DFT results

1. antifluorite K2Te, (111) facet, film 9.5 angstroms in thickness: rSCAN electron affinity 1.27 eV
2. GaAl5AsP5 (Cm, no. 8): GGA-PBE volume 16.8 Å³/atom
3. SnGe (Pmma), (001) surface, 18.8 Å film, hydrogen-capped: PBE+D3(BJ) work function 4.58 eV
4. Sr3Ca4La (Im-3m, no. 229): PET-OMAD-S (machine-learned potential) bulk modulus 16 GPa
5. SnGeBi4Te8 (Cm), sheet, 1 layer: r²SCAN+D3(BJ) energy of formation -0.17 eV/atom
6. Na2FeO4 (Cmcm, no. 63): GGA-PBE lattice constant a 5.903 Å, lattice constant b 9.348 Å, lattice constant c 7.211 Å; vs lab value: a = 5.675, b = 9.349, c = 7.16 Å (powder, diffraction cell quoted from ICSD 50478, on the paper's own axes)
7. PbSn3O4 (Amm2, no. 38): PBE+D3(BJ) volume 18.1 Å³/atom
8. TiFeSb4 (I422, no. 97), (100) facet, film 10.0 angstroms in thickness: WC (remark: doubtful: it includes the strain energy of another functional's geometry) surface energy 0.84 J/m2
9. Ta2AsP (Imm2), (100) surface, 6.7 Å film: GGA-PBE (remark: doubtful: it includes the strain energy of another functional's geometry) surface energy 2.38 J/m2
10. Cs4Sb3As3 (Cm, no. 8): GGA-PBE density 3.933 g/cm³, mean distance to the nearest neighbour 3.082 Å, lattice constant a 10.09 Å, lattice constant b 11.14 Å, lattice constant c 9.791 Å, β of the conventional cell 120.6 °
11. Cd3Se2Te (P3m1, no. 156), Sb atom occupying a Te lattice site, substituted fraction x = 1/4: GGA-PBE (remark: doubtful: the moment doesn't fit the electron count, so bands are partly filled on this k-mesh) calculated gap between filled and empty levels 0.000 eV
12. diamond cubic Si (Fd-3m), (311) surface, 9.8 Å film, hydrogen-capped: GGA-PBEsol surface energy relative to the bulk and H2 molecules 0.348 J/m²
13. NaNbCl6 (P21/c, no. 14), sheet, layer count 1: PBE+D3(BJ) cleavage energy 0.22 J/m2
14. Mg2TiGeO6 (R3), Ga substituting for Ti, 1 in 4: r²SCAN calculated widest gap near the Fermi level 3.791 eV, calculated gap between filled and empty levels 0.000 eV
15. Sc2CS (P3m1, no. 156), (11-20) facet, film 5.6 angstroms in thickness: GGA-PBEsol ionization energy 3.55 eV
16. CaF2-type CoSi2, (111) facet, film 9.2 angstroms in thickness: GGA-PBE density of states within about 0.2 eV of the Fermi level 0.686 states/eV per atom
17. CaC2-type LuC2, (100) facet, film 5.3 angstroms in thickness: GGA-PBEsol mean distance to the nearest neighbour 1.658 Å, distance between the film's outermost nuclei 3.722 Å, shortest distance between two atoms 1.277 Å
18. Rb2Pd3Se4 (Fddd, no. 70), (010) facet, film 11.1 angstroms in thickness: GGA-PBEsol mean distance to the nearest neighbour 2.645 Å, distance between the film's outermost nuclei 9.204 Å, shortest distance between two atoms 2.377 Å
19. B2NP (R3m, no. 160), (11-20) facet, film 5.8 angstroms in thickness: MACE-MPA-0 (machine-learned potential) surface energy 0.39 J/m2
20. wurtzite CdTe (P63mc, no. 186), (10-10) facet, film 4.0 angstroms in thickness: LDA (remark: doubtful: it includes the strain energy of another functional's geometry) surface energy 0.29 J/m2
21. MgZnSn2O6 (R3), neutral Sn-on-Zn antisite, 40-atom cell, from the pure elements: PET-OMat-S (machine-learned potential) defect formation energy 1.65 eV
22. SnPtS4 (C2/m, no. 12): r²SCAN+D3(BJ) lattice constant a 12.85 Å, lattice constant b 3.599 Å, lattice constant c 6.225 Å
23. Hf2TiC3 (P-3m1, no. 164), (10-10) facet, film 11.1 angstroms in thickness: GGA-PBEsol mean distance to the nearest neighbour 2.140 Å, distance between the film's outermost nuclei 9.848 Å, shortest distance between two atoms 2.025 Å
24. Pb3SSe2 (Immm, no. 71), (010) facet, film 12.1 angstroms in thickness: PBE0@PBE calculated smallest direct gap 2.399 eV